Formula, Space group, System, Functional, Remark, Result, lab value
GdHg2, P6/mmm, -, r²SCAN, -, computed energy gap 0.0 eV, -
RbHg(NO3)Br2, "P63/mmc, No. 194", -, r2SCAN+rVV10, -, "electron effective mass for density of states calculations 1.12 m_0; m*_DOS,h 32.57 m_0; minimum CB to CB+1 separation ΔE_min around the CBM 0.10 eV; effective electron mass mn* in the direction of lowest mass 1.07 m_0; largest principal value of the conduction-band effective mass tensor 1.28 m_0; magnitude of the exchange splitting of the conduction band edge 0.00 eV", -
SrGa5, "P6/mmm, No. 191", (10-10)-oriented surface, r2SCAN+rVV10, -, E_surf 0.7 J m⁻², -
Sr3Bi2Te2S4, R-3m, -, HSE06, -, computed energy gap 1.6 eV, -
NdSbO4, "C2/c, No. 15", -, HSE06, -, average volume per atom 13 Å^3/atom, -
InGa3O6, P-1, -, HSE06, -, formation enthalpy -1.9 eV/atom, -
BaW2O6, C2/m, -, HSE06, -, computed energy gap 2.5 eV, -
Tb2Ir2Hg, "Immm, No. 71", -, r²SCAN, -, density ρ 14.01 g/cc; density of states at the Fermi level 0.584 per eV per atom, -
Mg15CdB144N16, R3m, -, r²SCAN, -, average volume per atom 8 Å^3/atom, -
Mg2Cd3TeS4, I-4m2, -, QSGW with the vertex, -, vertex-corrected QSGW band gap 2.40 eV; smallest direct gap in vertex-corrected quasiparticle self-consistent GW 2.54 eV, -
Ga8SnSi7O28, P1, -, r²SCAN, -, ε∞ (r2SCAN) 3.11, -
RaTi2O5, "Pnma, No. 62", -, HSEsol, -, net magnetization 0.0 μB/atom, -
NiAs-type CuSn, "P63/mmc, No. 194", "metal: Zn, role: anode", r²SCAN, -, mean discharge potential against zinc with a lower cut-off of 0.05 V 0.10 V; specific capacity for zinc down to 0.05 V 471 mAh/g; volume expansion on discharge to 0.05 V vs. Zn metal 85 %, -
LaP7, "P21/c, No. 14", point defect Si_P, "the study of a defect (r2SCAN, against HSE06's band edges)", -, "defect formation energy (DFE) with EF at the center of the band gap, under defect-favoring growth conditions 1.25 eV", -
PrYAl6, P-6m2, -, r²SCAN, 4f moments left out, net magnetization 0.0 μB/atom, -
Ba2MgN2, "I4/mmm, No. 139", -, "the study of doping limits (r2SCAN, against HSE06's band edges)", -, "p-type Fermi level limit above Ev 1.19 eV; n-type dopability limit below the conduction-band minimum (CBM) -0.93 eV; max(n-type doping limit below CBM, p-type doping limit above VBM) 1.19 eV", -
InGa3Se4, P63mc, (0001) surface, r2SCAN+rVV10, -, E_surf 0.1 J m⁻², -
Ag2CuAsO4, "P1, No. 1", point defect Ta_Ag, "the study of a defect (r2SCAN, against HSE06's band edges)", -, "defect formation energy (DFE) with EF at the center of the band gap, under defect-favoring growth conditions 4.13 eV", -
Y3ZrRh4, "P4/mmm, No. 123", -, r²SCAN, -, density ρ 8.23 g/cc; decomposition energy (negative if stable) 8 meV per atom; cohesive energy Ec 5.84 eV/atom; density of states at the Fermi level 0.50 per eV per atom, -
Tl3NbTe4, "I-43m, No. 217", -, r2SCAN+rVV10, -, formation enthalpy -0.4 eV/atom, -
Cr3Si-type Mo3Pt, -, -, r²SCAN, -, density ρ 12.95 g/cc; decomposition energy (negative if stable) 70 meV per atom; cohesive energy Ec 5.75 eV/atom; density of states at the Fermi level 0.94 per eV per atom, -
β-SnB4O7, -, -, HSE06, -, "smallest vertical energy difference, up to 5 eV, between the electron band and the next band near the conduction band edge in HSE06 0.89 eV", -
Zn4O3S, "I-42m, No. 121", -, r²SCAN, -, density ρ 5.27 g/cc; decomposition energy (negative if stable) 67 meV per atom; cohesive energy Ec 3.55 eV/atom, -
B-Ta2O5, -, -, r2SCAN+rVV10, -, hole polaron level above the VBM 1.60 eV; self-trapping energy of the hole polaron 0.49 eV; O-site self-trapped hole (STH) level above the valence band edge 1.60 eV, -
InSbS3, "Cmc21, No. 36", -, DD-RSH-CAM with spin-orbit coupling, -, computed energy gap 1.1 eV, -
Tl3AsSe3, "R3m, No. 160", (10-11)-oriented surface, r²SCAN, -, E_surf 0.1 J m⁻², -
Ta6W3Mo, "P21/m, No. 11", (010)-oriented surface, r²SCAN, -, electron work function 4.8 eV, -
MgCd4Te5, "R3m, No. 160", -, r2SCAN+rVV10, -, formation enthalpy -0.6 eV/atom, -
Cu6TiO8, I422, -, r²SCAN, -, average volume per atom 12 Å^3/atom, -
zinc-blende InSb, "F-43m, No. 216", -, evGW0 from r2SCAN, -, minimum vertical QP gap in eigenvalue-only self-consistent GW with fixed W (evGW0) 0.57 eV, "band gap 0.23 eV (zinc blende, literature experimental data extrapolated to 0 K)"
ScNiSn, P-62c, -, r²SCAN, -, density ρ 7.01 g/cc; decomposition energy (negative if stable) -4 meV per atom; cohesive energy Ec 4.63 eV/atom; density of states at the Fermi level 0.38 per eV per atom, -
zircon-type GdVO4, -, "ion: H, by: interstitial, directions: 1", "r2SCAN+U (on a learned potential's structures, which DFT didn't relax again where its forces were small, with any size correction from that potential's own relaxations)", -, interstitial H migration barrier along the lowest-energy path 0.36 eV, -